- delafossite CuGaO2 in R-3m: DFT (LDA) mean atomic volume 10.8 A^3/atom; vs experiment: volume = 11.32 Å³/atom (diffraction)
- Ge4HfSc in Pm: HSE12s mean atomic volume 18.0 A^3/atom